Simulation summary

## triclinic C6H10Br2HgN2S4 [P-1, triclinic]
r2SCAN+rVV10 results
cell volume per atom: 13.7 Å³/atom
measured: volume = 14.02 Å³/atom (293 K, diffraction)

## monoclinic LiCuZrS3 (lithium copper zirconium sulfide) [P21/m, monoclinic]
DFT (r2SCAN) results
cell volume per atom: 17.4 Å³/atom